Computed values

| Crystal | Symmetry | Case | measured | Method | Remark | Volume [Å^3/atom] |
|---|---|---|---|---|---|---|
| C4O6 | P21/c | - | - | rVV10 | - | 11 |
| CSe2 | Pa-3 | - | - | DFT-LDA | - | 26 |
| scheelite-type CeVO4 | - | - | CeVO4 (I41/amd): volume 14.73 Å³/atom (diffraction) | CHGNet 0.3.0 (machine-learned potential) | - | 13 |
| parkerite-type Pd3Bi2Se2 | - | +0.75% uniaxial strain parallel to [001] | - | DFT (PBEsol) | - | 21 |
| strontium bismuth tin oxide (SrBi2SnO6) | R3 | (10-10)-plane biaxial strain: -1.6% | - | PET-OMAD-S (machine-learned potential) | - | 15 |
| Sr2Ti2Sb2OF2 | I4/mmm | +1% biaxial strain in the (001) plane | - | SevenNet-0 (machine-learned potential) | - | 20 |
| Nb4Mn4Ru4Al3Ga | P-43m | - | - | DFT (PBEsol) | - | 14 |
| C10H6F6N2O2 | P-1 | 2 GPa | C10H6F6N2O2 (P-1) at ambient pressure: volume 10.64 Å³/atom (294 K, diffraction) | HSE06+D3(BJ) | - | 9 |
| CoOF | P41212 | - | - | DFT (PBEsol) | not the ground state | 10 |
| Ge4SSe3 | Pm | +2% uniaxial strain along [010] | - | rev-vdW-DF2 | - | 23 |
| Ni2Al3 | I4/mmm | - | - | AM05 | - | 12 |
| Hf4ZrSe8Te2 | P3m1 | 4 GPa | - | rev-vdW-DF2 | - | 24 |
| zinc tin arsenide (Zn2SnAs3) | Cc | - | - | r2SCAN meta-GGA | - | 24 |
| zinc telluride (ZnTe) | P6422 | (10-10)-plane biaxial strain: -1% | unstrained ZnTe (F-43m): volume 28.22 Å³/atom (diffraction) | MACE-MPA-0 (machine-learned potential) | - | 26 |
| intermetallic Co4Al3 | I4/mmm | - | - | r2SCAN meta-GGA | - | 12 |
| intermetallic Zr8Rh | I4/mmm | - | - | HSE06 hybrid DFT | - | 22 |
| Ge5SSe2Te2 | R-3m | at 1 GPa | - | MACE-MPA-0 (machine-learned potential) | - | 23 |
| intermetallic MnPd6In | P4/mmm | - | - | DFT (PBEsol) | - | 15 |
| Al4NAs3 | Amm2 | 6 GPa | - | DFT (PBEsol) | - | 18 |
| intermetallic V5Rh6Ni | Immm | - | - | PET-MAD-S 1.6 (machine-learned potential) | - | 13 |
| Ag2Ga2SSe3 | P1 | P1 atomic arrangement with 58% mixed pairs | - | DFT (PBEsol) | - | 23 |
| SrGeSb2O8 | C2/m | - | - | MACE-MPA-0 (machine-learned potential) | - | 15 |
| titanium indium arsenide (Ti4InAs3) | P63/mmc | - | - | MACE-MPA-0 (machine-learned potential) | - | 18 |
| intermetallic NbW5Mo | Fmm2 | (010)-plane biaxial strain: +1% | - | PET-OMat-S (machine-learned potential) | - | 17 |